First-principles data

crystal  space group  measured  functional  atomic volume [Å³ per atom]
ZnTe  F-43m  volume 28.22 Å³/atom (diffraction)  PBEsol+D3(BJ)  27.8